Computed values

1. Fe5Co2Ni (space group Pm): DFT (r2SCAN) lattice parameter a 2.458 Å, length of lattice vector b 4.001 Å, length of lattice vector c 9.325 Å
2. Ta2NbMo5 (space group I4/mmm), Ti substituting for Nb, 1 in 4: hybrid DFT (HSE06) DOS near E<sub>F</sub> (about ±0.4 eV) 0.511 states/eV per atom
3. CaBi2O6 (space group P-31m), neutral He interstitial, 27-atom cell, from the pure elements: DFT-PBEsol defect formation energy 0.69 eV
4. Cd<sub>2</sub>Cu<sub>4</sub>S<sub>2</sub>Se<sub>6</sub>SiSn (space group #8): hybrid DFT (HSE06) (remark: doubtful: it includes the strain energy of another functional's geometry) mixing enthalpy with respect to Cm Cu<sub>2</sub>CdSnSSe<sub>3</sub> and Cm Cu<sub>2</sub>CdSiSSe<sub>3</sub> 7.332 meV/atom
5. BaCu2Se2 (space group Pnma), (001) surface, 21.3 Å film: HSE12s calculated band gap E<sub>g</sub> 1.72 eV; vs experiment: bulk BaCu2Se2 (Pnma): band gap = 1.8 eV (powder, 295 K, diffuse reflectance)
6. Ta3W3C2N4 (space group P3m1): DFT-PBEsol ΔE<sub>f</sub> -0.80 eV/atom
7. (010)-oriented Cd<sub>3</sub>S<sub>3</sub>Te<sub>2</sub>Zn<sub>2</sub> surface (space group #8), 6.3 Å film: vdW-DF2 E<sub>vac</sub> − E<sub>VBM</sub> 5.90 eV
8. Ni<sub>8</sub>Sc<sub>3</sub>Sn (space group #8), Sc<sub>Ni</sub> (q = 0) center (site 2 of 4), 36-atom cell: r²SCAN+rVV10 DOS near E<sub>F</sub> (about ±0.4 eV) 0.767 states/eV per atom
9. AlGa<sub>4</sub>N<sub>2</sub>P<sub>3</sub> (space group #160), Pb<sub>Ga</sub> center (site 3 of 4), 1 in 12: DFT (r2SCAN) DOS near E<sub>F</sub> (about ±0.4 eV) 0.164 states/eV per atom
10. AlCo<sub>5</sub>MoTa (space group #38), H<sub>i</sub> (q = 0) center, 32-atom cell: DFT (r2SCAN) (remark: doubtful: the cells may be in different spin or electronic states, so their differences needn't come from the stated change) DOS near E<sub>F</sub> (about ±0.4 eV) 0.614 states/eV per atom
11. SiTiW (space group #62): r²SCAN+SOC average volume per atom 15.2 Å³/atom
12. Ge<sub>4</sub>InLa<sub>2</sub>Pt<sub>3</sub> (space group #115), Va<sub>Ge</sub> (q = 0) center (site 1 of 3), 30-atom cell, from the pure elements: DFT-PBEsol defect formation energy 1.82 eV